First-principles data

r2SCAN0 predicts that monoclinic Cr2K3P3S12 [P21/c] (remark: it relaxed far from the starting structure) has a calculated band gap of 4.04 eV.

r2SCAN with independent particles and G0W0's gap, at long wavelengths predicts that zircon (O4SiZr) (r2SCAN-optimized structure) has a refractive index of 1.84 and a birefringence of 0.0543. Measurements on O4SiZr (I41/amd) find a refractive index of 1.923 (zircon, at 589 nm, approximate) and a size of the birefringence of 0.055 (zircon, at 589 nm).

revPBE predicts that cubic ErPdSb [F-43m] has a bulk modulus of 85 GPa.

B3LYP predicts that rhombohedral Bi2Te3 [R-3m] (remark: it relaxed far from the starting structure; without LO-TO splitting) has a highest zone-center phonon of 141 cm-1. As measured, it has a highest zone-centre phonon of 132.1 cm⁻¹ (Raman).

r2SCANh predicts that rock-salt BaSe has a TO phonon at Γ of 108 cm⁻¹. In the lab, BaSe (Fm-3m) shows a zone-centre TO phonon of 100 cm⁻¹.

DFT (PBEsol) predicts that monoclinic KLuO8W2 [C2/c] has a lattice constant a of 10.630 Å, a lattice constant b of 10.245 Å, a lattice constant c of 7.441 Å and a cell angle β of 130.91 degrees. As measured, KLuO8W2 (C2/c) has a = 10.576, b = 10.214, c = 7.487 Å (single crystal, single-crystal X-ray diffraction, on the paper's own axes).

B3LYP predicts that Na2CdSnS4 [C2] has a volume of 28.1 Å³/atom.

DFT (PBEsol) gives perovskite BaO3Sn a volume of 14.0 Å³/atom. Experimentally, BaO3Sn (Pm-3m) has a volume of 13.87 Å³/atom (diffraction).